| crystal | space group | case | functional | remark | result | measured |
|---|---|---|---|---|---|---|
| Sc<sub>2</sub>YN<sub>3</sub> | I4/mmm, no. 139 | - | DFT-PBEsol | - | density of states within about 0.2 eV of the Fermi level 0.026 states/eV per atom; shear modulus (Hill average) 145.9 GPa; Young's modulus (Hill average) 349.0 GPa; elastic constant C11 384.3 GPa; elastic constant C12 92.61 GPa; elastic constant C13 93.86 GPa | - |
| Cu<sub>2</sub>Tl<sub>2</sub>SSe<sub>3</sub> | C2, no. 5 | - | DFT-PBEsol | doubtful | density of states within about 0.2 eV of the Fermi level 0.091 states/eV per atom | - |
| B1 InAs | - | - | PBE+D3(BJ) | - | volume 23 Å³ per atom | InAs (F-43m): volume = 27.79 Å³/atom (diffraction) |
| MgAgHgSn | F-43m, no. 216 | - | PET-OMAD-S (machine-learned potential) | - | lowest optical phonon at the zone centre (negative if imaginary) 63.44 cm⁻¹ | - |
| Fe<sub>2</sub>CoPd | P4/mmm, no. 123 | ε<sub>biax</sub> = -1% in the (001) plane | DFT-PBEsol | - | lattice constant a 2.675 Å; lattice constant c 6.776 Å; density 9.490 g/cm³; mean distance to the nearest neighbour 2.486 Å; shortest distance from Co to its first shell of neighbours 2.429 Å; longest distance from Co to its first shell of neighbours 2.675 Å | - |
| bcc Co | - | - | DFT (LDA) | doubtful: the cell is unstable against strain in DFT | elastic constant C11 201.7 GPa; elastic constant C12 288.6 GPa; elastic constant C44 162.3 GPa | - |
| ZrSiS<sub>4</sub> | Cmmm, no. 65 | - | SevenNet-l3i5 (machine-learned potential) | - | formation energy -0.8 eV per atom | - |
| hexagonal delafossite ScCuO<sub>2</sub> | - | - | vdW-DF | - | volume 14 Å³ per atom | volume = 12.79 Å³/atom (250 K, diffraction) |
| MoRu<sub>2</sub>Al | Fm-3m, no. 225 | in the MoCo<sub>2</sub>Al lattice | PET-OMat-S (machine-learned potential) | - | shear modulus (Hill average) 121.8 GPa; Young's modulus (Hill average) 332.0 GPa; elastic constant C11 517.2 GPa; elastic constant C12 346.8 GPa; elastic constant C44 154.8 GPa; Poisson's ratio (Hill average) 0.363 | - |
| zincblende GaN | - | +3% strain applied along the [111] axis | r2SCAN+D3(BJ) | - | energy relative to the unstrained cell 12.02 meV/atom; uniaxial stress, positive in tension 11.26 GPa | - |
| Ca4Li2PbBi | R-3m | - | PET-OMAD-S (machine-learned potential) | - | formation energy -0.5 eV per atom | - |
| NaLiNb<sub>2</sub>O<sub>6</sub> | Cmmm, no. 65 | - | MACE-MPA-0 (machine-learned potential) | - | volume 12 Å³ per atom | - |
| SiSn | P3m1 | - | PET-OMat-S (machine-learned potential) | - | volume 28 Å³ per atom | - |
| InGa2As2Sb | P3m1 | - | PBEsol+D3(BJ) | - | formation energy -0.1 eV per atom | - |
| RuPt<sub>2</sub>Ni | P4/mmm, no. 123 | -3.6% strain along [110], no Poisson relaxation | PET-OMAD-S (machine-learned potential) | - | energy relative to the unstrained cell 30.65 meV/atom; uniaxial stress, positive in tension -21.89 GPa | - |
| fcc Au | - | - | DFT-r2SCAN | - | density of states within about 0.2 eV of the Fermi level 0.272 states/eV per atom; mean Fermi velocity 14.16 10⁵ m/s | - |
| Cs<sub>2</sub>Pt | P6<sub>3</sub>/mmc, no. 194 | - | DFT-PBEsol | - | calculated smallest direct gap 1.660 eV | - |
| FeCoF<sub>4</sub> | Cmmm, no. 65 | - | DFT-PBE | - | longest distance from Fe to its first shell of neighbours 2.112 Å | - |
| MgZnO<sub>2</sub> | Cm, no. 8 | ε<sub>biax</sub> = +2% in the (010) plane | DFT (LDA) | - | mean electron effective mass 0.25 electron masses | - |
| SrSnO<sub>3</sub> | Imma, no. 74 | ε<sub>biax</sub> = -4.5% in the (001) plane | DFT-PBEsol | - | lattice constant a 5.460 Å; lattice constant b 7.693 Å; lattice constant c 5.952 Å; density 6.756 g/cm³; mean distance to the nearest neighbour 2.110 Å; shortest distance from Sr to its first shell of neighbours 2.457 Å | unstrained SrSnO3 (orthorhombic, Pnma): density = 6.56 g/cm³ (powder, X-ray density) |
| BAlSbAs | P1, no. 1 | - | DFT (LDA) | doubtful: it includes the strain energy of another functional's geometry | energy relative to the Pm order with 50% unlike pairs -55.79 meV/atom | - |
| Sc<sub>3</sub>NSe<sub>3</sub> | P-62m, no. 189 | +3% strain along [11-20], no Poisson relaxation | DFT-PBEsol | - | mean distance to the nearest neighbour 2.328 Å; shortest distance from N to its first shell of neighbours 1.922 Å; longest distance from N to its first shell of neighbours 1.927 Å | - |
| Cr<sub>3</sub>AlB<sub>4</sub> | Pmmm, no. 47 | +1.5% strain applied along the [010] axis | DFT-r2SCAN | - | density of states within about 0.2 eV of the Fermi level 0.416 states/eV per atom | - |
| MgCd<sub>2</sub>Se<sub>2</sub>Te | P3m1, no. 156 | - | HSE06@PBE | - | calculated band gap 1.4 eV | - |